{"compound": "B2 NiAl", "system": "(110) face, t_film = 4.1 Å", "method": "GGA-PBE", "average nearest-neighbor distance [Å]": 2.483, "height difference between the highest and lowest nuclei in the film [Å]": 2.131, "shortest nearest-neighbor distance [Å]": 2.483}
{"compound": "CoNiB2", "space_group": "C2/m", "system": "Cu substituting for Ni, 1 in 6", "method": "PET-OMat-S (machine-learned potential)", "substitution energy E_sub [eV]": 1.24}
{"compound": "CuSnO2", "space_group": "P4mm", "system": "sheet, 3 layers", "method": "rev-vdW-DF2", "remark": "doubtful", "vacuum work function [eV]": 5.40}
{"compound": "Al2Zn", "space_group": "P-3m1, no. 164", "system": "In substituting for Al (next to 12 Al), 1 out of 16", "method": "GGA-PBEsol", "density of states within about 0.4 eV of the Fermi energy [states/eV per atom]": 0.381}
{"compound": "ZnCd2MgS4", "space_group": "P3m1, no. 156", "method": "GGA-PBEsol", "calculated widest band gap in the vicinity of the Fermi level [eV]": 1.451, "calculated energy of the lowest unoccupied state relative to the highest occupied state [eV]": 1.451}
{"compound": "L12 MnNi3", "space_group": "Pm-3m", "system": "(111) surface, 4.0 Å film", "method": "GGA-PBEsol", "vacuum work function [eV]": 4.88}
{"compound": "Al4FeHgS8", "space_group": "F-43m, no. 216", "method": "GGA-PBEsol", "density of states within about 0.4 eV of the Fermi energy [states/eV per atom]": 0.202, "spin polarization near the Fermi level [%]": -97.70, "max. atomic spin moment ms [Bohr magnetons]": 3.244}
{"compound": "cubic strontium stannate", "space_group": "Pm-3m, no. 221", "method": "GGA-PBEsol", "length of lattice vector a [Å]": 4.064, "density ρ [g/cm³]": 6.291, "average nearest-neighbor distance [Å]": 2.200, "mean interatomic distance between strontium and its 12 nearest neighbouring atoms [Å]": 2.874, "measured": "SrSnO3 (perovskite, Pnma): density = 6.434 g/cm³ (from unit-cell volume)"}
{"compound": "Ga3Lu", "system": "(111) film, t ≈ 10 Å, outermost Ga atoms replaced with Al", "method": "GGA-PBEsol", "remark": "doubtful", "density of states within about 0.2 eV of the Fermi energy [states/eV per atom]": 0.420}
{"compound": "Rb4FeSbCl12", "space_group": "P4/mmm", "system": "neutral Cl vacancy (site 2 of 4), 36-atom cell", "method": "GGA-PBE", "density of states within about 0.4 eV of the Fermi energy [states/eV per atom]": 0.240, "cell spin magnetic moment [Bohr magnetons]": 9.005, "max. atomic spin moment ms [Bohr magnetons]": 3.746}
{"compound": "ZnHgCd2Te4", "space_group": "I-4, no. 82", "system": "Bi substituting for Hg, 1 out of 4", "method": "PET-MAD-S 1.6 (machine-learned potential)", "substitution energy E_sub [eV]": 0.87}
{"compound": "tin disulfide", "space_group": "Fd-3m, no. 227", "system": "(001) face, t_film = 7.8 Å", "method": "HSE", "electron affinity χ [eV]": 4.65, "measured": "SnS2 (2H polytype, hexagonal layered, P-3m1): electron affinity = 4.16 eV (single crystal, (001) face, 300 K, IPES and XPS secondary electron cut-off)"}
{"compound": "Ta2HfSi6", "space_group": "C222, no. 21", "method": "r²SCAN", "volume [Å³ per atom]": 14.9}
{"compound": "titanium dioxide", "space_group": "Pnma, no. 62", "method": "GGA-PBE", "volume [Å³ per atom]": 17.1, "measured": "TiO2 (P42/mnm): volume = 10.41 Å³/atom (diffraction)"}
{"compound": "germanium", "system": "(001) face, 14.4-Å-thick slab passivated with hydrogen", "method": "GGA-PBE", "electron affinity χ [eV]": 3.99}
{"compound": "GeSi3O8", "space_group": "Immm", "system": "neutral O vacancy (site 2 of 3), 36-atom cell", "method": "revPBE+D3(BJ)", "calculated widest band gap in the vicinity of the Fermi level [eV]": 2.395, "calculated energy of the lowest unoccupied state relative to the highest occupied state [eV]": 2.395}